DFT results

Q: What does DFT-r2SCAN give for barium erbium copper sulfide (BaErCuS3) (Cmcm) (remark: 4f moments left out)?
A: The net moment is 0.00 μB per atom.

Task: estimate the r²SCAN+rVV10 result for the (0001) surface of thallium palladium selenide (TlPd2Se3) (P-3m1).
Answer: surface energy 0.27 J/m²

Task: estimate the DFT-r2SCAN result for Li5Rb3GeO6 (Cccm).
Answer: volume 13.6 Å³ per atom

Task: estimate the r²SCAN+rVV10 result for copper iodide (CuI) (Pbam).
Answer: density 6.04 g/cm³, energy above competing phases 23 meV/atom and cohesive energy 2.96 eV/atom
When CuI (F-43m) is measured, the cohesive energy is 2.65 eV per atom. When CuI (marshite, zincblende, F-43m) is measured, the density is 5.69 g/cm³.

Task: estimate the DFT-PBE result for C15 LaOs2 (Fd-3m).
Answer: energy of formation -0.01 eV per atom

Q: What does DFT-r2SCAN give for Y3CuAg2In3 (P-62m)?
A: The energy of formation is -0.52 eV per atom.

Task: estimate the DFT-r2SCAN result for Mg4ZnO5 (C2/m).
Answer: volume 9.4 Å³ per atom

Q: What does r²SCAN (on a learned potential's structures, which DFT didn't relax again where its forces were small, with any size correction from that potential's own relaxations) give for Ba3Te2O9 (P63/mmc) (ion: Cu, by: interstitial, directions: 1)?
A: The migration barrier for interstitial Cu is 1.29 eV.

Q: What does DFT-r2SCAN give for calcium indium oxide (CaIn2O4) (Fd-3m)?
A: The calculated least direct gap is 2.64 eV.
Experimentally, CaIn2O4 (orthorhombic, Pnma) has a band gap of 3.88 eV (powder, diffuse reflectance).

Task: estimate the DFT-r2SCAN result for barium palladium phosphide (Ba3Pd4P4) (P1).
Answer: density 5.50 g/cm³, cohesive energy 4.18 eV/atom and states at Fermi level 0.416 per eV per atom

Q: What does DFT-r2SCAN give for PaOTe (P4/nmm)?
A: The net moment is 0.33 μB per atom.

Q: What does DFT-r2SCAN give for Ba2Sc2Cu7 intermetallic (P-3m1)?
A: The density is 4.88 g/cm³, the energy above competing phases is 98 meV/atom and the cohesive energy is 3.66 eV/atom.

Q: What does r²SCAN+rVV10 give for Zr6CI12 (R-3)?
A: The net moment is 0.00 μB per atom.

Q: What does r²SCAN+U give for barium manganese iron oxide (Ba2MnFeO6) (Amm2)?
A: The volume is 13.1 Å³ per atom.

Task: estimate the r²SCAN result for CdTe:As ([As] = 10^17.3 cm⁻³, growth temperature 600 °C, anion share 0.1).
Answer: log10 of the holes per cm³ 17.23, acceptor level 0.0518 eV, log10 of the compensating charge per cm³ 13.46 and supersaturation -0.673 eV

Task: estimate the G₀W₀@r²SCAN (with r²SCAN's spin-orbit coupling added) result for cesium potassium bismuth chloride (Cs2KBiCl6) (P21/c).
Answer: calculated least direct gap by G0W0 with spin-orbit coupling 5.48 eV and calculated excess of the least direct gap over the band gap by G0W0 with spin-orbit coupling 0.02 eV